| Compound | Symmetry | System | Theory | Remark | Result | experiment |
|---|---|---|---|---|---|---|
| SiO<sub>2</sub> | I-42d, no. 122 | - | SCAN+rVV10 | - | mean atomic volume 14.6 Å3/atom | SiO2 (P3221): volume 12.54 Å³/atom (diffraction) |
| AlScZr2 | P4mm | - | MS0 | - | mean atomic volume 21.6 Å3/atom | - |
| GaCdSbSe | R3m, no. 160 | constrained to the CdGaSbS lattice | HSE06 hybrid DFT | - | calculated lowest direct bandgap 1.320 eV | - |
| Ba2MnTeO6 | Fm-3m | -0.75% biaxial strain in the (001) plane | MACE-MPA-0 (machine-learned potential) | not the ground state | E<sub>strain</sub> 0.929 meV atom⁻¹; mean in-plane stress (negative in compression) -1.393 GPa | - |
| Ga<sub>3</sub>Cd<sub>3</sub>Sb<sub>3</sub>Se<sub>2</sub>S | Cm, no. 8 | - | GGA-PBEsol | doubtful: it relaxed to a cell whose proportions differ from the given one's by over 8% | Hill-averaged shear modulus G<sub>H</sub> 23.97 GPa; Hill-averaged Young's modulus 62.43 GPa; highest zone-center phonon frequency of the computed cell 294.8 cm⁻¹; excess enthalpy over a mechanical mixture of R3m CdGaSbSe and R3m CdGaSbS -0.316 meV atom⁻¹; Voigt-Reuss-Hill Poisson ratio ν<sub>VRH</sub> 0.302; longitudinal wave velocity of the polycrystalline aggregate 3.921 km/s | - |
| Cd<sub>2</sub>SnSiBi<sub>4</sub> | I-4, no. 82 | - | GGA-PBEsol | - | electronic density of states near the Fermi level (within about 0.2 eV) 0.089 states/eV per atom | - |
| Mo2C | P-31m | - | HSE12s | - | mean atomic volume 12.1 Å3/atom | - |
| HfTi<sub>2</sub>C<sub>3</sub> | Immm, no. 71 | - | GGA-PBEsol | - | K<sub>0</sub> 257 GPa | - |
| RuLiF<sub>6</sub> | P312, no. 149 | -1.2% (0001) biaxial strain | DFT-LDA | - | magnetization M 0.38 μ_B/atom | - |
| Zn<sub>4</sub>HfAl | P6/mmm, no. 191 | - | HSE06 hybrid DFT | - | electronic density of states near the Fermi level (within about 0.2 eV) 0.211 states/eV per atom | - |
| Ga<sub>2</sub>MgTe<sub>2</sub>Se<sub>2</sub> | C2, no. 5 | - | r2SCAN meta-GGA | - | hole eff. mass (directional harmonic avg.) 0.359 m_e; Hill-averaged shear modulus G<sub>H</sub> 18.85 GPa; Hill-averaged Young's modulus 47.75 GPa; highest zone-center phonon frequency of the computed cell 267.6 cm⁻¹; excess enthalpy over a mechanical mixture of I-4 MgGa<sub>2</sub>Te<sub>4</sub> and I-4 MgGa<sub>2</sub>Se<sub>4</sub> 12.57 meV atom⁻¹; Voigt-Reuss-Hill Poisson ratio ν<sub>VRH</sub> 0.267 | - |
| K<sub>3</sub>CsCl<sub>4</sub> | Cmmm, no. 65 | +1.5% (010) biaxial strain | r2SCAN meta-GGA | - | lowest optical-branch frequency at the BZ center (negative for an imaginary mode) 44.55 cm⁻¹ | - |